At the r2SCAN+rVV10 level, tetragonal KAlTe2 in I4/mcm, No. 140 shows a density of 4.21 g/cm³ and a cohesive energy of 3.37 eV/atom.
At the r2SCAN+rVV10 level, MoIBr3 in P21/m shows a volume of 32.2 Å³/atom.
According to r2SCAN+U, monoclinic dicobalt trioxide in C2/m, No. 12 has a bulk modulus of 145 GPa.
At the DFT (r2SCAN) level, monoclinic CuMgNi3O5 in C2, No. 5 shows a largest atomic moment of 1.60 μB, a magnetisation of 0.00 T and a lead of parallel spins over the best other order of -114 meV per magnetic atom.
At the r2SCAN+U level, monoclinic Bi2CoFeO6 in Cm, No. 8 shows a volume of 13.3 Å³/atom.
According to DFT (r2SCAN), wolframite-type ferrous molybdate has a volume of 10.7 Å³/atom.
According to G₀W₀@r2SCAN, molybdenite (moly disulfide) in P63/mmc, No. 194 has a least direct gap by G0W0 from r2SCAN of 2.09 eV and an excess of the least direct gap over the band gap by G0W0 from r2SCAN of 0.67 eV.
According to DFT (r2SCAN), tetragonal Li2MgTiO4 in I-4m2, No. 119 has a calculated least direct gap of 2.36 eV.
According to r2SCAN+rVV10, K2CuFeBr6 in P21/c has a volume of 26.7 Å³/atom.
At the DFT (r2SCAN) level, tetragonal KCrCoP2 in I-4m2, No. 119 shows a magnetic moment of 0.00 μB/atom.
At the DFT (r2SCAN) level, orthorhombic K2CoMnSe4 in C222, No. 21 shows a largest atomic moment of 3.69 μB, a magnetisation of 0.00 T, a size of the spin polarisation at Fermi level of 0.0 % and a lead of parallel spins over the best other order of -182.4 meV per magnetic atom.
According to r2SCAN+U, tetragonal manganese(II) orthogermanate in I-42m, No. 121 has a formation energy of -1.96 eV/atom.
According to r2SCAN+D4, monoclinic C4H8S2Br2 in C2, No. 5 has a formation energy of -0.12 eV/atom.
At the DFT (r2SCAN) level, M'-yttrium orthotantalate shows a shear modulus of 76 GPa and a Young's modulus of 197 GPa. Experimentally, YTaO4 (P2/c) has a Young's modulus of 182 GPa (film, nanoindentation).
At the DD-r2SCANH with spin-orbit coupling level, ilmenite-type MgGeO3 in R-3 shows a calculated band gap of 7.60 eV. Experimentally, MgGeO3 (Pbca) has an optical gap of 5.68 eV (polycrystal, 295 K, diffuse reflectance).
At the DFT (r2SCAN) level, ScInN2 in Pna21 shows a calculated band gap of 2.39 eV.